With DFT (PBE), we obtain for Ge$_3$Si$_3$N$_8$ (space group C2) (uniaxial [100] strain of -1%) a theoretical band gap of 2.76 eV.
Calculations on SiC (space group P$\bar{6}$m2) (+2% uniaxial deformation along [1$\bar{1}$00], cell otherwise fixed) with LAK yield a theoretical band gap of 2.15 eV. In experiments on unstrained SiC (4H, P63mc), the band gap is 3.26 eV (indirect).
With PW91, we obtain for Mn$_3$PtNi$_2$Sb$_3$ (space group P3m1) (biaxially strained by -3% in the (0001) plane) a theoretical band gap of 0.00 eV.
Calculations on Cu$_2$PdSn (space group P2$_1$/m) (biaxially strained by +0.5% in the (001) plane) with r2SCAN meta-GGA yield a theoretical band gap of 0.00 eV.
Calculations on LiCl (space group P6$_3$mc) (biaxially strained by -2.4% in the (0001) plane) with HSE06@PBE yield a theoretical band gap of 7.41 eV. Experimentally, unstrained LiCl (Fm-3m) has a band gap of 9.4 eV.
Calculations on GaAl3As4 (space group Amm2) (+2.4% biaxial strain in the (100) plane, other dimensions held) with DFT (PBEsol) yield a theoretical band gap of 0.76 eV. Measurements on unstrained Ga0.25Al0.75As (alloy, F-43m) find a band gap of 2.0 eV (300 K, indirect, Schottky barrier photoresponse).
With DFT (PBE), we obtain for MgCdZn$_2$O$_4$ (space group Pm) (biaxially strained by +1.6% in the (001) plane) a theoretical band gap of 0.74 eV.
With optB88-vdW, we obtain for Mn$_2$Ni$_4$AuSi (space group R$\bar{3}$m) a theoretical band gap of 0.00 eV.